With HISS, we obtain for Ba2SnPbO6 [P4/mmm] (1 + 1 superlattice) a volume per atom of 14 Å3/atom.

Calculations on LaYAs2Te2 [P21/m] (2 + 2 superlattice) with MS-PBEl yield a volume per atom of 27 Å3/atom.

Calculations on ZnPtO₂ [R3̄m] with MACE-MPA-0 (machine-learned potential) yield a volume per atom of 12 Å3/atom.

Calculations on MoWIrPt5 [Amm2] (1 + 1 superlattice) with PET-OMat-S (machine-learned potential) yield a volume per atom of 15 Å3/atom.

With DFT-PBEsol, we obtain for scheelite NbYO₄ a volume per atom of 12 Å3/atom. Experimentally, NbYO4 (C2/c) has a volume of 12.22 Å³/atom (diffraction).

With DFT (r2SCAN), we obtain for Sc₂AsS [R3̄m] a volume per atom of 19 Å3/atom.

With DFT-PBEsol, we obtain for PdAuSn8 [P2/c] (2 + 2 superlattice) a volume per atom of 24 Å3/atom.

Calculations on ordered Hg₀.₅Cd₀.₅S [Cm] with DFT (r2SCAN) yield a volume per atom of 26 Å3/atom.

With DFT-PBEsol, we obtain for Ir₂LiSi [Fm3̄m] a volume per atom of 12 Å3/atom.

With DFT-PBEsol, we obtain for CoNiSi2 [Pmm2] (3 + 3 superlattice) a volume per atom of 11 Å3/atom.

Calculations on ordered Cr₅Sn₀.₅Ge₀.₅ [Cmmm] ((1+1) SL) with DFT-PBEsol yield a volume per atom of 12 Å3/atom.

Calculations on Pb₂Ba [P3̄m1] with DFT (LDA) yield a volume per atom of 35 Å3/atom.